Computed values

YPd₄Al₃ in R3̄m, neutral aluminum monovacancy (7-fold site), 32 atoms per supercell, pure elements as reference; PBEsol; formation energy: 2.5 eV
Li2IrCl6 in R-3; r²SCAN+rVV10; density of states within about 0.2 eV of the Fermi level: 0.471 states/eV per atom; spin polarisation near the Fermi level: -83.87 %; largest spin moment on one atom: 0.557 μB
TaPtSi in Pnma; r2SCAN; formation energy: -0.7 eV/atom
RhNiSi₂ in P4mm, germanium at the silicon position (next to 4 Ni, 2 Rh and 4 Si), 1/16 substitution; PBEsol; substitution energy: 0.6 eV
TaMo₇W in Imm2; EAM (force field); shear modulus (Hill average): 118.9 GPa; Young's modulus (Hill average): 310.7 GPa; highest zone-centre vibration of the computed cell: 249.9 cm⁻¹; energy of mixing from TaW8 and TaMo8 in the I4/mmm structure: -1.461 meV/atom; Poisson's ratio (Hill average): 0.306; longitudinal speed of sound in a polycrystal: 5.948 km/s
IrCuAl₂ in Fm3̄m; r²SCAN+SOC; density of states within about 0.4 eV of the Fermi level: 0.358 states/eV per atom
MgTa2O6 in P42/mnm, Co substituting for Mg, 1 in 4; r2SCAN; substitution energy: 3.9 eV
Ag₇Al₃ in P1, neutral aluminum monovacancy (site 1 of 3), periodic cell with 30 atoms; r2SCAN; density of states within about 0.4 eV of the Fermi level: 0.277 states/eV per atom
La₆BiAs₃Te₂ in P1̄, neutral arsenic monovacancy (site 1 of 2), 36 atoms per supercell, pure elements as reference; PBEsol; formation energy: 3.8 eV
Ti₃Pd₄Al in Pmma, neutral titanium monovacancy (site 3 of 3), periodic cell with 32 atoms; BEEF-vdW; density of states within about 0.4 eV of the Fermi level: 0.971 states/eV per atom; spin polarisation near the Fermi level: 10.52 %; net spin moment of the cell: 5.578 μB; largest spin moment on one atom: 0.587 μB
BaRh₃Ge₂ in P6/mmm; MS-B86bl; volume: 18 Å³/atom
InGaPSb (100) in Pmm2, d_slab = 18.9 Å; HSE06; ionization potential: 4.8 eV
TaMoS2Te2, W substituting for Ta in a sheet, 1 in 6; r2SCAN (remark: doubtful); work function: 4.9 eV
scheelite-type CaMoO₄ in I4₁/a, aluminum at the molybdenum position, 25% Al doping; HSE06; calculated widest gap near the Fermi level: 2.288 eV; calculated gap between filled and empty levels: 0.916 eV; net spin moment of the cell: 3 μB; largest spin moment on one atom: 0.633 μB [experiment: undoped CaMoO4 (tetragonal scheelite, I41/a): band gap = 4.5 eV (single crystal, optical absorption)]
YWC2 in Pnma, Si substituting for C (next to 2 W), 1 in 16; r2SCAN; substitution energy: 2.4 eV
CaPt3P in I4mm, neutral Ca interstitial, 25-atom cell; AM05; density of states within about 0.4 eV of the Fermi level: 0.379 states/eV per atom
SrVO₃ (010) in P2₁/m, d_slab = 4.0 Å; r²SCAN+D3(BJ)-ATM; ionization potential: 3.2 eV
MgCu₂Se₂ (101̄1) in R3̄m, d_slab = 10.0 Å; HSE06; calculated smallest direct gap: 1.572 eV
Al5P4Sb in I-4, (100) surface, 8.8 Å film; HSE06; calculated band gap: 0.6 eV
Hf₂BN (001) in Cmcm, d_slab = 9.5 Å; mBEEF; calculated band gap: 0.0 eV
NbVMo₂ in Fm3̄m; PBEsol (remark: without LO-TO splitting); highest zone-center phonon: 277 cm-1
Ba₅Bi₂O₂ in P4/mmm, neutral interstitial hydrogen atom, 36 atoms per supercell, pure elements as reference; MACE-MPA-0+D3(BJ) (machine-learned potential); formation energy: -0.2 eV
LaRhNiGa₂ (100) in P4/nmm, d_slab = 4.3 Å; r²SCAN+rVV10; work function: 2.7 eV
ordered Hf₀.₇₅Zr₀.₂₅Fe (110) in P4/mmm, d_slab = 11.0 Å; HSE06; work function: 4.3 eV